| compound | space group | expt. | method | result |
|---|---|---|---|---|
| CaNiAl3Si | Cmcm | - | GGA-PBE | volume per atom 17.2 A^3/atom |
| NiFe₄O₈ | #12 | - | r2SCAN+U | calculated density 4.88 g/cm³; total DOS at the Fermi energy 0.207 per eV per atom |
| Na₃Co₂O₄ | #15 | - | r²SCAN | net spin moment 0.00 μB per atom |
| Ti₂OsIrCu₂ | #99 | - | GGA-PBE | calculated density 11.88 g/cm³; energy above the convex hull of competing phases 118 meV atom⁻¹; cohesive energy (E_coh) 5.96 eV/atom; total DOS at the Fermi energy 0.77 per eV per atom |
| MnVI6 | Fdd2 | - | r2SCAN+rVV10 | volume per atom 34.7 A^3/atom |
| ScBe₂CN | #156 | - | r2SCAN+rVV10 | net spin moment 0.00 μB per atom |
| CaFeO₃ | #167 | CaFeO3 (Pnma): ordered moment 3.5 μB (for Fe, the larger of two Fe moments, in a spiral model, at 15 K, by neutron diffraction, on a powder) | r2SCAN+U | highest magnetic moment on any atom 3.49 μB; saturation magnetisation μ_0M_s 0.87 T; absolute DOS spin polarization at EF 100 % |
| LuBi₂O₄I | #123 | - | r2SCAN+rVV10 | heat of formation -2.12 eV/atom |
| cubic Sb₂O₃ | - | formation enthalpy -166.6 kcal/mol (II, octahedral, 298 K) | r2SCAN+D4 | heat of formation -1.43 eV/atom |
| K₂ZnSe₂ | #72 | band gap 3.4 eV (powder, diffuse reflectance) | HSE | calculated bandgap energy 3.30 eV |
| B2 YAu(111) surface | #221 | - | r²SCAN | E_vac − EF 3.02 eV |
| ordered Rb₀.₅Na₀.₅NiF₃ | #123 | - | HSE | calculated bandgap energy 6.24 eV |